rock-salt EuS by vdW-DF-cx => theoretical band gap Eg 0.00 eV [lab value: band gap 1.6 eV (4f level to conduction band, approximate)]
MoI2 (space group Cmce, no. 64) by PBE0 (remark: it relaxed far from the starting structure) => theoretical band gap Eg 3.36 eV
CsTmCdTe3 (space group Cmcm, no. 63) by PBE+D3 (remark: 4f levels left out) => theoretical band gap Eg 1.46 eV [lab value: band gap 2.01 eV (orthorhombic)]
γ-CuI, using the r2SCAN-rVV10 relaxed structure by B3LYP => theoretical band gap Eg 3.01 eV [lab value: band gap 3.06 eV (sphalerite, 298 K)]
NdN (space group Fm-3m), on the r2SCAN structure by PBE0 (remark: 4f levels left out) => theoretical band gap Eg 1.19 eV
CdCl2-type CoCl2 by revTPSS (remark: it relaxed far from the starting structure) => theoretical band gap Eg 1.24 eV [lab value: optical gap 3.35 eV (single crystal, charge-transfer absorption edge)]
α-CdSO4 (space group Pmn21, no. 31) by PBEsol => theoretical band gap Eg 3.27 eV
trigonal Te (space group P3121, no. 152), using the r2SCAN-rVV10 relaxed structure by B3LYP => theoretical band gap Eg 0.99 eV [lab value: band gap 0.33 eV]
perovskite YTiO3 by optB86b-vdW => theoretical band gap Eg 0.00 eV [lab value: band gap 1.0 eV (Mott gap, approximate)]
Ag7AsS6 (space group P213, no. 198), at the r²SCAN equilibrium geometry by r²SCANh => theoretical band gap Eg 1.42 eV
LiF, at the r²SCAN equilibrium geometry by G0W0 from r²SCAN => theoretical band gap Eg 14.83 eV [lab value: band gap 14.4 eV]
melilite-type Sr2CdGe2OS6 by HSE06 => theoretical band gap Eg 3.59 eV [lab value: band gap 3.13 eV (tetragonal)]
Nd3Ga3Ge2O10S3 (space group P-62c, no. 190), at the r²SCAN equilibrium geometry by PBE0 (remark: 4f levels left out) => theoretical band gap Eg 5.31 eV
Ag5IO6 (space group R-3c), on the r2SCAN structure by HSE06 => theoretical band gap Eg 1.09 eV [lab value: band gap 1.4 eV (optical)]
α-MnSO4 by HSEsol => theoretical band gap Eg 5.90 eV
monoclinic CuF2 (space group P21/c) by HSEsol => theoretical band gap Eg 4.54 eV
Mn3Al2Si3O12 (space group Ia-3d, no. 230) by r²SCANh => theoretical band gap Eg 5.03 eV
RbAuCl4 (space group C2/c) by B3LYP => theoretical band gap Eg 3.51 eV [lab value: optical gap 2.37 eV (layered ABX4 type, monoclinic, powder absorption spectroscopy)]
anglesite (PbSO4) (space group Pnma, no. 62) by PBE+D3 (remark: D3 may have made this false) => theoretical band gap Eg 4.02 eV
Cs2TlAgBr6 (space group Fm-3m, no. 225) by r²SCANh => theoretical band gap Eg 0.00 eV [lab value: band gap 0.95 eV (double perovskite, direct, parity-forbidden transition)]
RbTbSe2 (space group R-3m, no. 166), using the r2SCAN-rVV10 relaxed structure by PBE0 (remark: 4f levels left out) => theoretical band gap Eg 3.36 eV
orthorhombic PdSe2, at the r²SCAN equilibrium geometry by DD-RSH-CAM with spin-orbit coupling => theoretical band gap Eg 1.10 eV [lab value: band gap 0.4 eV (powder, resistivity)]
orthorhombic NdFeO3, structure optimized with r2SCAN+U by HSE06 (remark: 4f levels left out) => theoretical band gap Eg 3.64 eV [lab value: optical gap 2.06 eV (orthorhombic)]
CrOCl (space group Pmmn, no. 59) by BEEF-vdW => theoretical band gap Eg 0.73 eV [lab value: band gap 2.8 eV]
SiB6 (space group Pm-3m) by rVV10 => theoretical band gap Eg 0.07 eV [lab value: SiB6 (Pnnm): band gap 0.5 eV (approximate)]
gamma-Ge3N4 (space group Fd-3m, no. 227), at the r²SCAN equilibrium geometry by HSE06 => theoretical band gap Eg 3.43 eV
La4Cu6MnS10 (space group P-1) by B3LYP => theoretical band gap Eg 2.95 eV
alpha-Al2O3 (space group R-3c), on the r2SCAN structure by G0W0 from HSE06 => theoretical band gap Eg 10.00 eV [lab value: band gap 8.8 eV (α (sapphire))]
GdVO4 (space group I41/amd) by PBE0 => theoretical band gap Eg 5.39 eV
orthopyroxene-type MnGeO3 by RPBE => theoretical band gap Eg 0.65 eV
SrCu2O2 (space group I41/amd, no. 141) by AM05 => theoretical band gap Eg 1.80 eV [lab value: band gap 3.3 eV]
delta-NaAsSe2 by LAK => theoretical band gap Eg 1.35 eV [lab value: NaAsSe2 (Pc): band gap 1.75 eV (powder, optical absorption edge)]